Simulation summary

Within PBE+D3(BJ), HfSeTe (P3m1) (-3% uniaxial strain along [1-100]) is found to have a lattice constant a of 3.713 Å, a lattice constant c of 6.415 Å, a density of 8.206 g/cm³, a mean distance to the nearest neighbour of 2.713 Å, a shortest distance from Te to its first shell of neighbours of 2.860 Å and a longest distance from Te to its first shell of neighbours of 2.882 Å.
Experiment gives BaO3Ti (P4mm) an electron mass of 6.5 m_e. cubic BaO3Ti (Pm-3m, no. 221) was studied in GGA-PBE, where its electron effective mass equals 0.61 electron masses.
Within LAK, Al2GaN4Y (Cm, no. 8) is found to have a hole mass (harmonic mean over directions) of 1.712 m_e.
B2FeNi (Pmn21, no. 31) was studied in GGA-PBE, where its longest distance from Fe to its first shell of neighbours equals 2.131 Å.
As measured, Ga2IrLi (Fm-3m) has a volume of 13.53 Å³/atom (diffraction). Within GGA-PBE, Heusler Ga2IrLi is found to have a volume of 14.2 Å³ per atom.
HfO4Sn (P21/m, no. 11) (+0.5% biaxial strain in the (010) plane) was studied in PET-OMat-S (machine-learned potential), where its energy relative to the unstrained cell equals 0.441 meV/atom and its mean in-plane stress, positive in tension equals 1.160 GPa.
Within vdW-DF-C09, AuGaHf (P-6m2, no. 187) (+1.5% biaxial strain in the (0001) plane) is found to have a volume of 17.9 Å³ per atom.
Ta3VO10 (Pm) was studied in LDA+U, where its electron effective mass equals 1.98 electron masses.
Al3B3N4P2 (Amm2, no. 38) was studied in SevenNet-l3i5 (machine-learned potential) (remark: doubtful: it includes the strain energy of another functional's geometry), where its formation energy equals -0.40 eV per atom.
C2SiSn (P63mc, no. 186) was studied in B3LYP, where its calculated band gap equals 2.52 eV.
GeSi3 (P-4m2, no. 115) (-1.5% biaxial strain in the (100) plane) was studied in GGA-PBEsol, where its lowest optical phonon at the zone centre (negative if imaginary) equals 104.7 cm⁻¹.
NbGa3 (I4/mmm) was studied in GGA-PBEsol, where its lowest optical phonon at the zone centre (negative if imaginary) equals 90.30 cm⁻¹.